First-principles data

## H6 Mg2 Pb1 (P4/mmm)
EV93 results
remark: doubtful
harmonic mean of the directional hole effective masses: 0.355 m_e

## Ac1 Cu1 O6 Te1 (P312)
MACE-MPA-0 (machine-learned potential) results
ΔHf: -1.79 eV/atom

## F6 Sr1 Zn2 (C2/m), (001) biaxial strain, ε = -1.2%
r²SCAN results
mean atomic volume: 14.5 A^3/atom

## K1 Na1 Se1 (P4/nmm)
rMS-RPBEl results
ΔHf: -0.89 eV/atom

## S2 Se1 Te1 Zn4 (Pm), under uniaxial strain of -1.6% in the [100] direction
LDA results
calculated band gap: 0.94 eV

## Nb1 Pt3 (P63/mmc), cell parameters taken from NbIr3
r²SCAN results
average nearest-neighbor distance: 2.731 Å
average Pt-site bond length (12 nearest neighbors): 2.759 Å

## Au1 Ni1 Sb2 (P-3m1)
HSE06 results
DOS near EF (about ±0.2 eV): 0.341 states/eV per atom
avg. Fermi velocity vF: 8.392 10⁵ m/s

## Mo4 Zr1 (R-3m)
r²SCAN results
DOS near EF (about ±0.2 eV): 0.525 states/eV per atom

## K1 La1 O6 Ti2 (C2/m)
r2SCAN+D3(BJ) results
calculated band gap: 3.98 eV

## S6 Te2 Zr1 (C2/m), (001) biaxial strain, ε = -2%
PET-OMat-S+D3(BJ) (machine-learned potential) results
remark: without LO-TO splitting
highest-frequency Γ mode without LO–TO splitting: 314 cm^-1

## F6 Mn1 Rh1 (R-3)
RPA@r2SCAN results
remark: not the ground state; doubtful: it includes the strain energy of another functional's geometry
ΔHf: -2.06 eV/atom

## Fe3Pb (P63/mmc)
LDA results
ΔHf: 0.30 eV/atom

## Cu2 Mg1 Se1 Sn1 Te3 (Cm)
r²SCAN results
lowest Γ-point phonon frequency excluding acoustic modes (imaginary reported as negative): 50.73 cm^-1

## Ba1 Cs1 F3 (R3c)
evGW0@PBEsol results
calculated band gap: 9.20 eV

## Ag1 La1 O2 (R-3m)
LDA results
calculated band gap: 2.85 eV

## Cu2Te2S (C2/m), -3% biaxial strain in the (001) plane
vdW-DF-cx results
DOS near EF (about ±0.2 eV): 0.552 states/eV per atom
strain energy Es: 2.518 meV/atom
mean in-plane stress σ∥ (positive = tensile): -0.273 GPa

## Mo1 Se1 Te3 Ti1 (P3m1)
MS1 results
DOS near EF (about ±0.2 eV): 0.217 states/eV per atom

## Sr2GeSe4 (Ama2)
r²SCAN results
unit-cell parameter a: 10.36 Å
unit-cell parameter b: 10.66 Å
c-axis length: 7.460 Å
theoretical density: 4.543 g/cc
average nearest-neighbor distance: 2.556 Å
minimum first-shell coordination distance d_min of Se: 2.364 Å
experiment: a = 10.284, b = 10.543, c = 7.411 Å (X-ray diffraction, on the paper's own axes), density = 4.66 g/cm³ (orthorhombic, calculated from lattice parameters)

## Cu2CdGeS2Se2 (Fmm2), -3.6% biaxial strain in the (001) plane, other dimensions held
HSE06 results
calculated minimum direct energy gap: 1.502 eV
mean in-plane stress σ∥ (positive = tensile): -6.336 GPa

## Ca1 Ni1 Rh1 Si2 (I-4m2), under uniaxial strain of -1.2% in the [110] direction
SevenNet-l3i5 (machine-learned potential) results
lowest Γ-point phonon frequency excluding acoustic modes (imaginary reported as negative): 144.0 cm^-1

## Au1 Cu1 In4 Sc6 (I4/mmm), (001) biaxial strain, ε = +3%
MACE-MPA-0 (machine-learned potential) results
remark: without LO-TO splitting
highest-frequency Γ mode without LO–TO splitting: 192 cm^-1

## 4H-SiC (P63mc), started as P63mc
HSE06 results
calculated band gap: 3.17 eV
experiment: band gap = 3.26 eV (4H polytype)

## As1 Co4 Ni4 P3 (I4mm)
WC results
remark: doubtful: it includes the strain energy of another functional's geometry
mixing enthalpy with respect to P4/nmm CoNiP and P4/nmm CoNiAs: 8.452 meV/atom

## Al1 As1 Ga2 P2 (I-4m2), (001) biaxial strain, ε = -0.75%
r²SCAN results
strain energy Es: 1.155 meV/atom
mean in-plane stress σ∥ (positive = tensile): -1.090 GPa

## Ti2Ag (I4/mmm), +2% uniaxial strain along [100], other dimensions held
GAM results
lowest Γ-point phonon frequency excluding acoustic modes (imaginary reported as negative): 131.1 cm^-1

## BaMg2Cu2 (I4/mmm)
BEEF-vdW results
mean atomic volume: 24.5 A^3/atom

## Al3 B1 In1 N5 (R3m)
LDA results
effective mass of electrons: 0.36 m_e

## Ca2 Ga1 Sn1 (Amm2)
r2SCAN+D3(BJ) results
remark: doubtful: it includes the strain energy of another functional's geometry
ΔHf: -0.70 eV/atom

## Au2 Ga2 S1 Se3 (Pm), cell parameters taken from Au2Al2Se3S
rVV10 results
lowest Γ-point phonon frequency excluding acoustic modes (imaginary reported as negative): 40.55 cm^-1

## AuCoPd2As2 (P-4m2)
r2SCAN+rVV10 results
net magnetization: 0.27 Bohr magnetons per atom

## Co3 Ga4 V1 (P4/mmm)
HSE06 results
mean atomic volume: 12.0 A^3/atom

## Al5 N2 P3 (Imm2)
LDA results
remark: doubtful: it includes the strain energy of another functional's geometry
ΔHf: -0.86 eV/atom